First-principles data

Au₂In₂SSe₃ (space group C2) | MACE-MPA-0 (machine-learned potential) (remark: doubtful: it relaxed to a cell whose proportions differ from the given one's by over 8%) | Voigt–Reuss–Hill shear modulus 10.81 GPa | VRH Young's modulus 27.22 GPa
Sn2PtSSe5, sheet, +4.5% biaxial strain in its plane | PBE0@PBE | theoretical min. direct gap 2.723 eV
Mo₂Co (space group Fm3̄m), at 6 GPa | SCAN | DOS within ~0.2 eV of EF 1.145 states/eV per atom
Al₈Te₂Se₃S₃ (space group P3m1) | PET-MAD-S 1.6+D3(BJ) (machine-learned potential) | atomic volume 25 Å3/atom
Sn₇Si₅ (space group P3m1) | LAK | atomic volume 30 Å3/atom
TiNb₂N₃ (space group I4/mmm), -1% uniaxial strain along [110] | GGA-PBE | atomic volume 10 Å3/atom
InGa2AlAs4 (space group Pm), +0.8% uniaxial strain along [010] | PET-MAD-S 1.6 (machine-learned potential) | strain energy per atom 0.491 meV atom⁻¹ | applied uniaxial stress (σ > 0 for tension) 0.775 GPa
corundum-type In2O3 (space group R-3c) | PET-OMAD-S (machine-learned potential) (remark: without LO-TO splitting) | maximum zone-center phonon frequency (no LO-TO splitting) 584 cm-1; vs measured: highest zone-centre phonon = 590.3 cm⁻¹ (powder, room-temperature Raman scattering)
FeNiCdZn (space group Pmm2), +1.2% biaxial strain in the (001) plane | revPBE | magnetic moment per atom 0.8 Bohr magnetons per atom
Nb3Ru6Co2Ni (space group Pmm2), at 12 GPa | GGA-PBEsol | DOS within ~0.4 eV of EF 0.954 states/eV per atom
HfTiO₄ (space group P4̄m2), at 12 GPa | LDA | theoretical min. direct gap 2.429 eV
W2S3Se, sheet | LDA (remark: doubtful) | conduction band minimum below the vacuum level 3.7 eV
WMoSe₄, isolated sheet, +4% biaxial strain in its plane | GGA-PBE | valence band maximum below the vacuum level 5.3 eV
3R-MoSe₂, -0.75% biaxial strain in the (0001) plane | GFN1-xTB (tight binding) (remark: doubtful: it relaxed to a cell whose proportions differ from the given one's by over 8%; without LO-TO splitting) | maximum zone-center phonon frequency (no LO-TO splitting) 293 cm-1; vs measured: MoSe2 (2H, P63/mmc): highest zone-centre phonon = 353 cm⁻¹ (few layers, film, 2 layers, 300 K, confocal Raman)
AgSe₂NbO₇ (space group Cmcm) | PBE+D3(BJ) | formation energy from the elements -1.3 eV/atom
In₂Ga₃Sb₅ (space group I4̄m2), +0.8% biaxial strain in the (001) plane | vdW-DF-cx (remark: doubtful) | strain energy per atom 0.803 meV atom⁻¹